Computed values

[DFT (LDA)] Fe-substituted polar orthorhombic Hf0.5Zr0.5O2 with Fe on 12.5% of cation sites and 3.12% of the O sites vacant to compensate it, cell and ions relaxed to zero stress, single Hf14Zr14Fe4O62 SQS cell (remark: not checked against measurements): cell parameter a = 5.188 Å, b-axis length = 4.976 Å, c lattice parameter = 5.013 Å
[DFT-PBEsol] rutile cell of 8 TiO2 formula units in which hafnium replaces 3 of the titanium atoms, one SQS supercell, lattice relaxed at 0 GPa, space group Imm2, axes as in ideal rutile with a ≤ b (remark: not checked against measurements): lattice parameter along the a axis = 4.703 Å, cell length b = 4.703 Å, unit cell parameter c = 3.044 Å, cell volume divided by the number of formula units = 33.66 Å3, max(abs(α − 90°), abs(β − 90°), abs(γ − 90°)) = 1.0 °
[DFT-r2SCAN] ScPt2Sn (space group Fm-3m) (remark: the lattice has imaginary phonons at 295 K in one or more functionals): unit-cell edge length a = 6.569 Å [measured: a = 6.514 Å (diffraction)]
[DFT-r2SCAN] planar-constrained hexagonal h-GaN with 8.33% of the cations replaced by Mg and 4.17% by Nb, cell and ions relaxed to zero stress, single Ga42Mg4Nb2N48 SQS cell (remark: not checked against measurements): cell parameter a = 3.335 Å, c lattice parameter = 4.704 Å
[DFT-r2SCAN] NaAg2 (space group Fd-3m): unit-cell edge length a = 7.921 Å [measured: a = 7.91 Å (MgCu2 type)]
[r²SCAN+rVV10] La-substituted polar orthorhombic ZrO2 with La on 6.25% of cation sites and 1.56% of the O sites vacant to compensate it, (111) film, biaxial strain ε = +1%, one quasi-random cation arrangement in a Zr30La2O63 cell (remark: not checked against measurements): cell parameter a = 5.320 Å, b-axis length = 5.107 Å, c lattice parameter = 5.147 Å
[DFT (LDA)] polar orthorhombic (Pca21) HfO2 with Gd on 12.5% of the cation sites and compensating vacancies on 3.12% of the O sites, (001) film at -2% biaxial strain, one quasi-random Hf28Gd4O62 cell (remark: not checked against measurements): cell parameter a = 5.094 Å, b-axis length = 4.923 Å, c lattice parameter = 5.146 Å
[DFT (LDA)] B3-type GaN with cation-site occupancies of 4.17% Zn and 2.08% Nb, cell and ions relaxed to zero stress, single Ga45Zn2NbN48 SQS cell (remark: not checked against measurements): cell parameter a = 4.468 Å
[DFT (LDA)] anatase TiO2 with 1 Y for Ti and 1 P for Ti in 8 formula units, lowest arrangement found, stress-free, space group Cm, the ideal anatase cell's axes a ≤ b (remark: not checked against measurements; the anatase cell is partly reconstructed): lattice parameter along the a axis = 3.504 Å, cell length b = 3.724 Å, unit cell parameter c = 10.253 Å, cell volume divided by the number of formula units = 33.17 Å3, max(abs(α − 90°), abs(β − 90°), abs(γ − 90°)) = 7.3 °
[DFT-r2SCAN] MgO (space group Fm-3m): unit-cell edge length a = 4.193 Å [measured: a = 4.21 Å (face-centered cubic, single crystal)]
[r²SCAN+rVV10] (111)-stacked superlattice of MgO and BeO, both in the sodium chloride structure, 2 and 1 cation planes in turn, stress-free, space group Pc, pseudocubic axes a ≤ b ≤ c (remark: not checked against measurements; the rock-salt cell is probably only metastable; the rock-salt cell is far from its ideal form; functionals give different space groups): lattice parameter along the a axis = 4.178 Å, cell length b = 4.178 Å, unit cell parameter c = 4.190 Å, cell volume divided by the number of formula units = 18.27 Å3, max(abs(α − 90°), abs(β − 90°), abs(γ − 90°)) = 2.7 °
[r²SCAN+rVV10] polar Pca2₁ phase of ZrO2 with 9.38 cat.% Ge, cell and ions relaxed to zero stress, single Zr29Ge3O64 SQS cell (remark: not checked against measurements; the polar phase is strongly distorted): cell parameter a = 5.306 Å, b-axis length = 5.025 Å, c lattice parameter = 5.066 Å
[r²SCAN+rVV10] polar orthorhombic (Pca21) Hf0.5Zr0.5O2 with Gd on 12.5% of the cation sites, Ge on 6.25% of the cation sites and compensating vacancies on 3.12% of the O sites, stress-free, one quasi-random Hf13Zr13Gd4Ge2O62 cell (remark: not checked against measurements): cell parameter a = 5.245 Å, b-axis length = 5.103 Å, c lattice parameter = 5.119 Å
[DFT-PBEsol] LiCu2Si (space group Fm-3m): unit-cell edge length a = 5.6798 Å [measured: a = 5.776 Å (diffraction)]
[DFT-PBEsol] perovskite-type SrTiO3 incorporating 1 Ga on the Ti sublattice and 1 H in the interstices per 4 formula units, lowest in energy of the configurations tested, no applied stress, space group Pm, referred to pseudocubic axes a ≤ b ≤ c (remark: not checked against measurements): lattice parameter along the a axis = 3.862 Å, cell length b = 3.927 Å, unit cell parameter c = 3.940 Å, cell volume divided by the number of formula units = 59.75 Å3, average cation–anion–cation bond angle between linked octahedra = 169.4 °, max(abs(α − 90°), abs(β − 90°), abs(γ − 90°)) = 0.2 °
[DFT-r2SCAN] MgAgSb (space group F-43m) (remark: without dispersion, so weakly bound layers or chains may lie too far apart): unit-cell edge length a = 6.511 Å